- BaNi$_3$Li$_2$ intermetallic (P6/mmm): HSE12s (remark: without LO-TO splitting) top zone-centre optical mode 415 1/cm
- Zn8S7Se (P3m1): DFT (PBEsol) (remark: without LO-TO splitting) top zone-centre optical mode 337 1/cm
- NiCuSn$_4$ intermetallic (P4/mmm): DFT (PBEsol) (remark: without LO-TO splitting) top zone-centre optical mode 173 1/cm
- Ga3 Ge2 O14 Sb1 Sr3 (P321): SevenNet-l3i5 (machine-learned potential) (remark: without LO-TO splitting) top zone-centre optical mode 770 1/cm
- Ta$_4$CuIrAl$_4$ intermetallic (Amm2): DFT (r2SCAN) (remark: without LO-TO splitting) top zone-centre optical mode 365 1/cm
- Cs4 Cu4 Se1 Te3 (Cm), -3% uniaxial strain along [100]: DFT (r2SCAN) (remark: without LO-TO splitting) top zone-centre optical mode 304 1/cm
- Al1 As3 Ga4 P2 (R3m): PET-OMat-S (machine-learned potential) (remark: without LO-TO splitting) top zone-centre optical mode 399 1/cm
- AlNbO4 (P2/c): DFT (PBEsol) (remark: without LO-TO splitting) top zone-centre optical mode 828 1/cm
- S1 Se3 Sn4 (Pmmm): DFT (r2SCAN) (remark: without LO-TO splitting) top zone-centre optical mode 172 1/cm
- K3 S1 Sc3 Se2 Te3 (Cm), +0.8% uniaxial strain along [100]: DFT (PBEsol) (remark: without LO-TO splitting) top zone-centre optical mode 269 1/cm
- scandium gallium oxide Sc$_3$GaO (Pm$\bar{3}$m), on the lattice of Sc3FeO: PET-OMat-S (machine-learned potential) (remark: without LO-TO splitting) top zone-centre optical mode 450 1/cm
- MoCuNi$_2$ intermetallic (Pmm2): MACE-MPA-0 (machine-learned potential) (remark: without LO-TO splitting) top zone-centre optical mode 222 1/cm
- I1 P1 Rb4 (R$\bar{3}$m): PET-OMat-S (machine-learned potential) (remark: without LO-TO splitting) top zone-centre optical mode 198 1/cm
- 3R-silver indium oxide: DFT (r2SCAN) (remark: without LO-TO splitting) top zone-centre optical mode 612 1/cm [measured: highest zone-centre phonon 614 cm⁻¹ (3-layer polytype, powder, Raman)]
- MgNiCuZn intermetallic (F$\bar{4}$3m), at 2.5 GPa: DFT-LDA (remark: without LO-TO splitting) top zone-centre optical mode 350 1/cm
- Ca2Ni3As (R-3m), on the lattice of Ca2Rh3As: hybrid DFT (HSE06) (remark: without LO-TO splitting) top zone-centre optical mode 230 1/cm
- Ti$_3$Sn intermetallic (Pm$\bar{3}$m): HISS (remark: without LO-TO splitting) top zone-centre optical mode 272 1/cm
- yttrium niobium germanide YNb$_2$Ge$_2$ (I4/mmm), on the lattice of YV2Ge2: DFT (r2SCAN) (remark: without LO-TO splitting) top zone-centre optical mode 351 1/cm
- Bi2 Ge1 Se1 Te3 (R3m), +3.6% biaxial strain in the (11-20) plane: r2SCAN+rVV10 (remark: without LO-TO splitting) top zone-centre optical mode 180 1/cm
- magnesium zinc telluride Mg$_2$ZnTe$_3$ (Cc): DFT (PBEsol) (remark: without LO-TO splitting) top zone-centre optical mode 262 1/cm
- hexagonal diamond silicon (P6$_3$/mmc): DFT (PBEsol) (remark: without LO-TO splitting) top zone-centre optical mode 504 1/cm [measured: highest zone-centre phonon 516 cm⁻¹ (4-layer polytype, powder, Raman at room temperature)]
- ε-indium monoselenide, +2.25% shear strain between [1-100] and [0001]: PET-OMAD-S+D3(BJ) (machine-learned potential) (remark: without LO-TO splitting) top zone-centre optical mode 229 1/cm [measured: unstrained InSe (P-6m2): highest zone-centre phonon 226 cm⁻¹ (Raman scattering)]
- Hf2Nb2Cu (I4/mmm): PET-OMat-S (machine-learned potential) (remark: without LO-TO splitting) top zone-centre optical mode 215 1/cm
- Hg4 S3 Te1 (Amm2): PET-MAD-S 1.6 (machine-learned potential) (remark: without LO-TO splitting) top zone-centre optical mode 263 1/cm
- calcium tin antimonide CaSn$_2$Sb (P4/mmm): DFT (PBEsol) (remark: without LO-TO splitting) top zone-centre optical mode 181 1/cm
- GeO (germanium(II) oxide) (Imm2): rVV10 (remark: without LO-TO splitting) top zone-centre optical mode 569 1/cm
- PoAlGaS4 (I-4): DFT (PBEsol) (remark: without LO-TO splitting) top zone-centre optical mode 462 1/cm
- Ta2Se (P4/nmm), +3% biaxial strain in the (001) plane: HSE06+D3(BJ) (remark: without LO-TO splitting) top zone-centre optical mode 238 1/cm
- Cu1 Fr5 O2 Te1 (P4/mmm), -1% biaxial strain in the (110) plane: PET-MAD-S 1.6 (machine-learned potential) (remark: without LO-TO splitting) top zone-centre optical mode 647 1/cm
- strontium gold copper silicide SrAuCuSi$_2$ (I$\bar{4}$m2), -1.6% uniaxial strain along [001]: PET-OMAD-S (machine-learned potential) (remark: without LO-TO splitting) top zone-centre optical mode 395 1/cm
- YZn$_3$Co$_2$ intermetallic (Cmmm): DFT (PBEsol) (remark: without LO-TO splitting) top zone-centre optical mode 294 1/cm
- Ge1 Si4 Sn3 (Pmm2), +1.6% biaxial strain in the (010) plane: DFT (PBEsol) (remark: without LO-TO splitting) top zone-centre optical mode 419 1/cm